How well do first-principles methods describe tetragonal Pt3Al (P4/mbm)?

### Lattice constant c
| source | value | notes |
|---|---|---|
| PBEsol | 7.832 Å | calculated |
| r²SCAN | 7.875 Å | calculated |
| expt. | 7.804 Å | GaPt3 type, powder XRD with LaB6 standard |

### Formation energy
| source | value | notes |
|---|---|---|
| r²SCAN | -0.737 eV/atom | calculated |
| TM | -0.676 eV/atom | calculated |
| PET-OMat-S (machine-learned potential) | -0.704 eV/atom | calculated |
| PBEsol | -0.717 eV/atom | calculated |
| expt. | -280 kJ/mol, or -0.7255 eV/atom | formation enthalpy, quoted from the de Boer 1988 and Pretorius 1991 compilations |

### Lattice constant a
| source | value | notes |
|---|---|---|
| r²SCAN | 5.473 Å | calculated |
| PBEsol | 5.452 Å | calculated |
| expt. | 5.465 Å | GaPt3 type, powder XRD with LaB6 standard |